Computed values

[DFT-PBEsol] Zr8CuNiGa2 [P422]: V/N = 18.9 Å3/atom
[DFT-PBEsol] Pt5Zn [P4/mmm]: lowest zone-center optical phonon frequency (negative if imaginary) = 48.95 cm-1
[r2SCAN+D3(BJ)] ZrMo3S5Te3 [No. 156]: V/N = 21.2 Å3/atom
[DFT-HSE06] Sc6Ag2Ga3Sn [I4mm]: heat of formation = -0.51 eV/atom
[B1WC] beta-tridymite SiO2, +1.5% shear deformation between [11-20] and [0001]: theoretical smallest valence-to-conduction band gap at the same k-point = 7.206 eV; vs experiment: unstrained SiO2 (P42/mnm): optical gap = 8.75 eV (single crystal, 290 K, optical absorption threshold)
[DFT-PBEsol] Ba2PtNiO6 [Fm-3m]: N(E) within ~0.2 eV of EF = 0.965 states/eV per atom, spin polarization near the Fermi level = -29.38 %, largest atomic spin magnetic moment = 0.718 Bohr magnetons
[HSE06+D3(BJ)] C10H8Br2Cl2Sb2Pt [No. 2]: theoretical bandgap energy = 0.89 eV
[DFT (LDA)] Li2Sn2Se3 (lithium tin selenide) [No. 12]: V/N = 22.4 Å3/atom
[DFT-HSE06] WGeO4 [Pnna], +2% biaxial strain in the (001) plane, other dimensions held: theoretical bandgap energy = 2.22 eV
[optB88-vdW] Nb2Se5 (niobium selenide) [No. 59]: theoretical bandgap energy = 0.30 eV
[GAM] CsZn2I5 (cesium zinc iodide) [No. 5]: effective mass of electrons = 0.36 m0
[DFT-PBEsol] Ta-Ag compound TaAg5 [No. 123]: N(E) within ~0.2 eV of EF = 0.556 states/eV per atom
[PET-OMat-S (machine-learned potential)] FeIr3Ga4 [Im-3m]: V/N = 13.8 Å3/atom
[DFT-PBEsol] Co6Ga5Ge (cobalt gallium germanide) [No. 65], FM: total magnetic moment per atom = 0.17 μ_B/atom
[PET-MAD-S 1.6 (machine-learned potential)] NaLuRhSb (sodium lutetium rhodium antimonide) [No. 216]: V/N = 19.1 Å3/atom
[rVV10] C12H36Cl12O6S6Tc3 [P-1]: V/N = 13.3 Å3/atom
[SCAN+rVV10] C3Si2 [No. 74]: N(E) within ~0.2 eV of EF = 0.104 states/eV per atom
[DFT-r2SCAN] Nb5CN4 [No. 166], external pressure of 6 GPa: volume change = -1.836 %
[DFT-HSE06] Cu2CoI4 (copper cobalt iodide) [No. 42], under biaxial strain of +2.25% in the (001) plane, other dimensions fixed: theoretical bandgap energy = 2.45 eV
[DFT-PBEsol] Fe-Ir-Cd compound FeIr4Cd3 [No. 123]: V/N = 15.4 Å3/atom
[DFT-r2SCAN] Bi4SiS4 [No. 9]: N(E) within ~0.4 eV of EF = 0.327 states/eV per atom
[DFT-PBEsol] Mg5HgO6 (magnesium mercury oxide) [No. 12]: heat of formation = -2.31 eV/atom
[DFT-PBEsol] CaBi2SnO6 (calcium bismuth tin oxide) [No. 146]: heat of formation = -1.82 eV/atom
[r2SCAN-L] RbAg2AuS2 (rubidium silver gold sulfide) [No. 12], ordered, space group C2/m, 33% unlike pairs (remark: doubtful: it includes the strain energy of another functional's geometry): relative energy taking the C2/m atomic ordering with 67% unlike-species pairs as zero = 7.436 meV per atom